[LDA] hexagonal MoSSe (P-6m2): calculated electronic band gap = 0.64 eV; vs experimental value: MoSSe (P3m1): band gap = 1.96 eV (film, 1 layer, 13 K, scanning tunnelling spectroscopy)
[LDA] VSnAs2Cl2 (P2/m), at 0.5 GPa: calculated electronic band gap = 0.00 eV
[HSEsol] TiSi2O6 (C2), +0.75% biaxial strain in the (001) plane: calculated electronic band gap = 5.89 eV
[HSE06@PBE] tetragonal TaSbO5 (I4mm): calculated electronic band gap = 3.74 eV
[rVV10] NiGe2 (Cmce), -2% biaxial strain in the (001) plane: calculated electronic band gap = 0.00 eV
[vdW-DF-cx] AgAuF4 (I4/mcm), -2% biaxial strain in the (001) plane: calculated electronic band gap = 0.58 eV
[GGA-PBE] PtNi3Ge4 (Pm), +2.25% biaxial strain in the (100) plane: calculated electronic band gap = 0.00 eV
[GGA-PBE] cubic CdSe (cadmium selenide) (F-43m), lattice parameters set to CdS values: calculated electronic band gap = 0.86 eV; vs experimental value: unstrained CdSe (zincblende, F-43m): band gap = 1.68 eV (298 K)
[HSE06@PBE] trigonal ordered Cd0.25Hg0.25Zn0.5S (P3m1), (10-10)-plane biaxial strain: +1%: calculated electronic band gap = 1.71 eV
[GGA-PBE] TaCrN2 (Imm2): calculated electronic band gap = 0.00 eV
[B3PW91] trigonal ordered W0.5Mo0.5S0.5Te1.5 (P3m1), -1.2% axial strain in the [1-100] direction (remark: doubtful: the step to a band edge, which was taken from another method's bands, may not hold here): calculated electronic band gap = 1.07 eV
[GW (G0W0@PBE)] anatase-type tin dioxide: calculated electronic band gap = 3.12 eV; vs experimental value: SnO2 (tetragonal): band gap = 3.6 eV (bulk value)